[GGA-PBEsol] Nb-Ru compound NbRu (P-6m2), lattice parameters set to MoRu values: calculated Eg = 0.00 eV
[GGA-PBE] Zr2HfSiS8 (Pmm2), lattice parameters set to HfZr2TiS8 values: calculated Eg = 0.00 eV
[rev-vdW-DF2] GeBi2Te4 (R-3m), at 4.5 GPa: calculated Eg = 0.33 eV; vs measured: GeBi2Te4 (R-3m) at ambient pressure: band gap 0.18 eV
[B3LYP] PbZn3S4 (P3m1): calculated Eg = 1.88 eV
[revPBE+D3(BJ)+SOC] B2 AuLu, under biaxial strain of -2% in the (111) plane: calculated Eg = 0.00 eV; vs measured: unstrained AuLu (CsCl type, Pm-3m): band gap 0 eV (a metal, no gap)
[HSE06@PBE] 10H-ZnS, under biaxial strain of -0.8% in the (0001) plane: calculated Eg = 3.36 eV; vs measured: unstrained ZnS (F-43m): band gap 3.7 eV (295 K, optical transmission)
[HSE06 hybrid DFT] Hg2Mn6CN (P4/mmm): calculated Eg = 0.00 eV
[GGA-PBE] zirconium aluminum nitride Zr2AlN (P63/mmc), under biaxial strain of +1% in the (0001) plane: calculated Eg = 0.00 eV
[rev-vdW-DF2] Ag-Cu-Al compound Ag5Cu2Al5 (P3m1): calculated Eg = 0.00 eV
[HSEsol] cadmium nitride CdN4 (C2/m): calculated Eg = 0.00 eV
[MS2] scandium lead niobium oxide ScPb2NbO6 (Amm2), under biaxial strain of -1.5% in the (001) plane, other dimensions fixed: calculated Eg = 2.81 eV; vs measured: unstrained ScPb2NbO6 (alloy, Pm-3m): band gap 3.2 eV (optical absorption edge)
[HSE06 hybrid DFT] HfTiO4 (I41md), +2.25% biaxial strain in the (001) plane: calculated Eg = 3.90 eV; vs measured: HfTiO4 (orthorhombic, Pbcn): optical gap 3.42 eV (film, annealed, indirect allowed transition, XPS Hf:Ti 0.38:0.62, optical absorption)
[LAK] Pd2Ni2AuIn5 (Pm), +2% biaxial strain in the (001) plane: calculated Eg = 0.00 eV
[GGA-PBE] Cd4SSe2Te (Pm), +1.5% uniaxial strain along [010], other dimensions held: calculated Eg = 0.27 eV
[PBE+D3(BJ)] platinum telluride PtTe (R-3m), under biaxial strain of -1% in the (0001) plane: calculated Eg = 0.00 eV; vs measured: unstrained PtTe (R-3m): band gap 0 eV (a metal, no gap)
[r²SCAN+rVV10] hafnium zirconium selenide Hf3ZrSe8 (P-1): calculated Eg = 0.72 eV
[DFT-LDA] SnCs2PCl (P-6m2): calculated Eg = 0.00 eV
[mBJ] Zn7S4Se3 (R3m), R3m order with 29% unlike pairs: calculated Eg = 2.83 eV
[GGA-PBEsol] MgZn6O7 (C2/m), +2.4% uniaxial strain along [010]: calculated Eg = 1.14 eV
[r²SCAN+rVV10] WMo3O12 (Pm): calculated Eg = 1.69 eV
[LAK] indium manganese tin telluride In2MnSnTe4 (I-42m): calculated Eg = 0.00 eV
[HSE06@PBE] wurtzite CdTe (P63mc): calculated Eg = 1.29 eV; vs measured: CdTe (P63mc): band gap 1.47 eV (film, UV-Vis absorption)
[HSE06 hybrid DFT] SnPbCSe (R3m), under an applied pressure of 2 GPa: calculated Eg = 0.65 eV
[AM05] indium gallium aluminum phosphide In3GaAlP5 (Imm2): calculated Eg = 1.24 eV
[PBEsol0] Ge13Si (R3m), under biaxial strain of -1.5% in the (10-10) plane: calculated Eg = 1.27 eV
[GGA-PBE] zirconium titanium molybdenum silicide ZrTi2MoSi8 (C222), -1.2% strain applied along the [001] axis: calculated Eg = 0.00 eV
[GGA-PBEsol] chalcopyrite BeSiN2 (I-42d), +1.6% strain applied along the [001] axis: calculated Eg = 3.41 eV
[DFT-LDA] Sn2CO6 (C222): calculated Eg = 1.40 eV
[GGA-PBE] Ag-In-Sn compound Ag2In4Sn (I4mm), under biaxial strain of +1.6% in the (100) plane: calculated Eg = 0.00 eV
[HSE06@PBE] barium hafnium lead oxide Ba2HfPbO6 (P4/mmm): calculated Eg = 1.27 eV
[AM05] theta-Al2O3 (C2/m), +1.6% strain applied along the [010] axis: calculated Eg = 4.74 eV; vs measured: unstrained Al2O3 (θ, C2/m): band gap 7.4 eV
[GGA-PBE] Cd3Pb2S4Se (Imm2): calculated Eg = 1.20 eV